Simulation summary

formula & symmetry & system & functional & remark & result & measured \\
\hline
Ca3V2O8 & C2/m & (31-1) surface & r2SCAN & - & surface energy 0.74 J/m² & - \\
tetragonal barium tetrahydroaluminate (BaAl2H8) & P4/mnc, no. 128 & (201)-oriented surface & r2SCAN & - & surface energy 0.20 J/m² & - \\
orthorhombic CaSbO2I & Cmcm, no. 63 & - & r2SCANh & - & formation energy -2.02 eV per atom & - \\
tetragonal Li2CaSiSe4 & I-42m, no. 121 & - & r2SCAN & - & magnetic moment 0.00 μB per atom & - \\
monoclinic Rb2PbSe2 & P21/c, no. 14 & - & a learned potential, harmonic, on a structure that the potential relaxed and DFT didn't & - & lowest optical phonon at Γ (negative if imaginary) by a learned potential 10 cm⁻¹; highest phonon at Γ without the LO shift by a learned potential 177 cm⁻¹; lowest phonon among the waves that double the cell (negative if imaginary) by a learned potential 9 cm⁻¹; most imaginary phonon (negative, or 0 if there is none) by a learned potential 0 cm⁻¹; top of the phonon spectrum by a learned potential 179 cm⁻¹; mean phonon frequency by a learned potential 87 cm⁻¹ & - \\
tetragonal Zn4O3S & I-42m, no. 121 & - & r2SCAN & - & magnetic moment 0.00 μB per atom & - \\
cubic Rb2LiSbCl6 & Fm-3m, no. 225 & gap: G0W0, wavelength: 589, thickness: 500 & r2SCAN with independent particles and G0W0's gap & - & spread of the onset of absorption between polarisations 0.00 eV; absorption coefficient at 589 nm 0.00 per μm; limiting solar efficiency of a film 500 nm thick 0.0 %; electronic permittivity by independent particles 3.15; Abbe number 30.3 & - \\
orthorhombic NbFeSi & Pnma, no. 62 & - & r2SCAN & - & formation energy -0.56 eV per atom & - \\
orthorhombic LuNiC2 & Amm2, no. 38 & - & r2SCAN & - & shear modulus 109 GPa; Young's modulus 273 GPa & - \\
trigonal SmCrTeO6 & P-31c, no. 163 & - & HSE06 & - & density 6.20 g/cm³; energy above competing phases -25 meV/atom & - \\
hexagonal ZrFe6Sn6 & P6/mmm, no. 191 & (10-11)-oriented surface & r2SCAN & - & work function 4.39 eV & - \\
monoclinic PtC8S4F12 & P21/c, no. 14 & - & r2SCAN+D4 & - & lattice energy 117.5 kJ/mol & - \\
monoclinic CaMg3Si4O12 & C2, no. 5 & - & diffusion Monte Carlo on cohesion (with LDA's fixed nodes, against r2SCAN) & - & correction by diffusion Monte Carlo to the cohesive energy 0.02 eV per atom & - \\
orthorhombic barium metaplumbate & - & - & r2SCAN & - & bulk modulus 117 GPa & - \\
Mn3Ga2Al2 & I4/mmm & (001) surface & r2SCAN & - & work function 4.53 eV & - \\
PbMgO3 & R-3 & - & r2SCAN & - & volume 12.2 Å³ per atom & - \\
Fe15GaGe4 & R-3m & - & r2SCAN & - & formation energy -0.02 eV per atom & - \\
trigonal PbNb6S8 & P-3, no. 147 & - & r2SCAN & - & density 6.19 g/cm³; energy above competing phases 10 meV/atom; cohesive energy 5.54 eV/atom; states at Fermi level 0.15 per eV per atom & - \\
MnNi7 & P4/mmm & - & r2SCAN & not an altermagnet & spin polarisation of a current along its best direction 0.00 %; largest altermagnetic splitting 0.00 eV; mean altermagnetic splitting 0.000 eV & - \\
rhombohedral Rb2GeTeO6 & R3, no. 146 & - & the RPA on formation and cohesion (on r2SCAN's orbitals) & - & formation energy by the RPA -1.66 eV per atom & - \\
monoclinic KSbS2 & C2/c, no. 15 & - & HSE06 & - & computed least direct gap 2.25 eV; computed band gap with spin-orbit coupling 2.13 eV & band gap 1.67 eV (polycrystal, 300 K, database entry flagged as not calculated) \\
tetragonal Fe2MnAl & I4/mmm, no. 139 & - & r2SCAN & - & magnetic moment 0.00 μB per atom & Fe2MnAl (Fm-3m): saturation moment per atom 0.3425 μB (2 K, spontaneous magnetization) \\
orthorhombic barium monoferrite (BaFe2O4) & Cmc21, no. 36 & transition: Néel & HSE06 fit to orders & - & mean-field Néel temperature by the fit to orders in HSE06 1208 K; Curie-Weiss temperature by the fit to orders in HSE06 -1219 K; magnon bandwidth by the fit to orders in HSE06 126 meV; magnon speed by the fit to orders in HSE06 35.1 km/s & - \\
B20 manganese monosilicide & - & - & r2SCAN & - & magnetic moment 1.01 μB per atom & saturation moment per atom 0.2 μB (below Curie temperature) \\
cubic K2LiGaF6 & Fm-3m, no. 225 & - & r2SCAN & - & computed band gap 7.59 eV & - \\
half-Heusler LiMgAs & - & - & r2SCAN & - & volume 19.6 Å³ per atom & - \\
Co25Al4 & I-43m & - & r2SCAN & - & density 8.10 g/cm³; energy above competing phases 79 meV/atom; cohesive energy 4.64 eV/atom; states at Fermi level 0.94 per eV per atom & - \\
tetragonal LiYAsH & P4/nmm, no. 129 & - & HSE06 & - & computed least direct gap 1.15 eV & - \\
tetragonal MnRu2Al3 & P4/mmm, no. 123 & (103)-oriented surface & r2SCAN & - & surface energy 2.18 J/m² & - \\
Sc5O6 & C2/m & (131) surface & r2SCAN & - & surface energy 1.15 J/m² & - \\
monoclinic Sr2BiIrO6 & C2/m, no. 12 & - & r2SCAN & - & density 7.79 g/cm³; energy above competing phases 52 meV/atom; cohesive energy 4.90 eV/atom; states at Fermi level 0.17 per eV per atom & - \\
rock-salt scandium phosphide & - & - & r2SCAN & - & shear modulus 70 GPa; Young's modulus 171 GPa & - \\